I-Cu2WS4 (I-42m) by DFT (r2SCAN) → electronic contribution to the dielectric constant from r2SCAN 5.76
ScPO4 (No. 88) by DFT (r2SCAN) → electronic contribution to the dielectric constant from r2SCAN 3.92
Be2As2O7 (No. 2) by DFT (r2SCAN) → electronic contribution to the dielectric constant from r2SCAN 3.70
LaF3 (No. 62) by DFT (r2SCAN) → electronic contribution to the dielectric constant from r2SCAN 2.68
TiO2 (P3121) by DFT (r2SCAN) → electronic contribution to the dielectric constant from r2SCAN 3.53 [experimental value: TiO2 (rutile, P42/mnm): electronic permittivity = 7.3 (square of refractive index)]
Rb2GeF6 (No. 43) by DFT (r2SCAN) → electronic contribution to the dielectric constant from r2SCAN 1.89
BeYBO4 (No. 82) by DFT (r2SCAN) → electronic contribution to the dielectric constant from r2SCAN 3.39
defect chalcopyrite CdGa2Te4 (I-4) by DFT (r2SCAN) → electronic contribution to the dielectric constant from r2SCAN 8.52
alpha-quartz-type AlPO4 by DFT (r2SCAN) → electronic contribution to the dielectric constant from r2SCAN 2.32 [experimental value: electronic permittivity = 2.35 (along c, optical value quoted from Weber's handbook)]
Bi2O3 (No. 15) by DFT (r2SCAN) → electronic contribution to the dielectric constant from r2SCAN 6.80
Tl6Si2O7 (P-3) by DFT (r2SCAN) → electronic contribution to the dielectric constant from r2SCAN 4.41
Ge3N4 (Cm) by DFT (r2SCAN) → electronic contribution to the dielectric constant from r2SCAN 6.67
Ag2Se (P4/nmm) by DFT (r2SCAN) → electronic contribution to the dielectric constant from r2SCAN 6.79
BaTe2O7 (No. 15) by DFT (r2SCAN) → electronic contribution to the dielectric constant from r2SCAN 4.10
YSiBO5 (No. 15) by DFT (r2SCAN) → electronic contribution to the dielectric constant from r2SCAN 3.53
BiNbO4 (Imm2) by DFT (r2SCAN) → electronic contribution to the dielectric constant from r2SCAN 4.46
NbVO5 (P42/m) by DFT (r2SCAN) → electronic contribution to the dielectric constant from r2SCAN 4.75
Ti3Zn2O8 (No. 81) by DFT (r2SCAN) → electronic contribution to the dielectric constant from r2SCAN 3.65
Rb4NaGeO3(NH)(NH2) (P-1) by DFT (r2SCAN) → electronic contribution to the dielectric constant from r2SCAN 2.71
BaO (No. 136) by DFT (r2SCAN) → electronic contribution to the dielectric constant from r2SCAN 3.34 [experimental value: BaO (Fm-3m): electronic permittivity = 3.9 (from n squared)]
ScF3 (P6/mmm) by DFT (r2SCAN) → electronic contribution to the dielectric constant from r2SCAN 2.01
grossular (Al2Ca3Si3O12) by DFT (r2SCAN) → electronic contribution to the dielectric constant from r2SCAN 3.05
GeS2 (No. 82) by DFT (r2SCAN) → electronic contribution to the dielectric constant from r2SCAN 3.61
chalcopyrite GaCuSe2 (No. 122) by DFT (r2SCAN) → electronic contribution to the dielectric constant from r2SCAN 9.45 [experimental value: electronic permittivity = 7.3 (298 K, from refractive index squared)]
Al2O3 (No. 60) by DFT (r2SCAN) → electronic contribution to the dielectric constant from r2SCAN 3.18 [experimental value: Al2O3 (sapphire, R-3c): electronic permittivity = 3.071 (single crystal, extrapolated from visible refractive index, refractive index dispersion)]
Si3O6Br (C2/m) by DFT (r2SCAN) → electronic contribution to the dielectric constant from r2SCAN 2.15
alpha-CF4 (C2/c) by DFT (r2SCAN) → electronic contribution to the dielectric constant from r2SCAN 1.69
Ca2B6O11 (No. 100) by DFT (r2SCAN) → electronic contribution to the dielectric constant from r2SCAN 2.98
Al2ZnSe4 (No. 98) by DFT (r2SCAN) → electronic contribution to the dielectric constant from r2SCAN 4.74
VAg3O4 (No. 160) by DFT (r2SCAN) → electronic contribution to the dielectric constant from r2SCAN 5.45
AlGeSiTe (No. 164) by DFT (r2SCAN) → electronic contribution to the dielectric constant from r2SCAN 9.32
V2O5 (No. 12) by DFT (r2SCAN) → electronic contribution to the dielectric constant from r2SCAN 4.75 [experimental value: V2O5 (Pmmn): electronic permittivity = 4]